First-principles data

When Rb2ZrSb2 in Ibam is calculated with DFT (r2SCAN), the V/N is 44 Å^3/atom.

We ran PET-OMat-S (machine-learned potential) on In4SiGeS10 in P1 and found that its V/N is 29 Å^3/atom.

We ran SevenNet-0 (machine-learned potential) on RuNbO4 in P-421m and found that its V/N is 12 Å^3/atom.

When MgAg2SiTe4 in I-42m is calculated with DFT (r2SCAN), the V/N is 31 Å^3/atom.

When NaLiB2C2 in Pmm2 is calculated with DFT (PBEsol), the V/N is 9 Å^3/atom.

We ran hybrid DFT (HSE06) on La8P4Se3 in C2/m and found that its V/N is 29 Å^3/atom.

When Ca2MnO4 in Pbam is calculated with hybrid DFT (HSE06), the V/N is 12 Å^3/atom.

When ordered Mg0.5Zn0.5S in P3m1 is calculated with hybrid DFT (HSE06), the V/N is 21 Å^3/atom.

We ran r²SCAN+rVV10 on Ti2SiN in R-3m and found that its V/N is 12 Å^3/atom.

We ran MACE-MPA-0+D3(BJ) (machine-learned potential) on Zn2In4Se5S3 in Pm and found that its V/N is 25 Å^3/atom.

When cubic BaSnO3 in Pm-3m is calculated with SevenNet-0 (machine-learned potential), the V/N is 15 Å^3/atom. Experiment gives BaSnO3 (Pm-3m) a volume of 13.87 Å³/atom (diffraction).

When TiNb5Mo4Co2 in I4mm is calculated with SevenNet-0 (machine-learned potential), the V/N is 16 Å^3/atom.

We ran r²SCAN+rVV10 on W2CoPt in I4/mmm and found that its V/N is 14 Å^3/atom.

When LaCuZnGa2 in I-4m2 is calculated with PET-MAD-S 1.6 (machine-learned potential), the V/N is 19 Å^3/atom.

We ran DFT (PBEsol) on Fr3KCl4 in Cmmm and found that its V/N is 40 Å^3/atom.

We ran MACE-MPA-0 (machine-learned potential) on V3BC in Cmcm and found that its V/N is 10 Å^3/atom.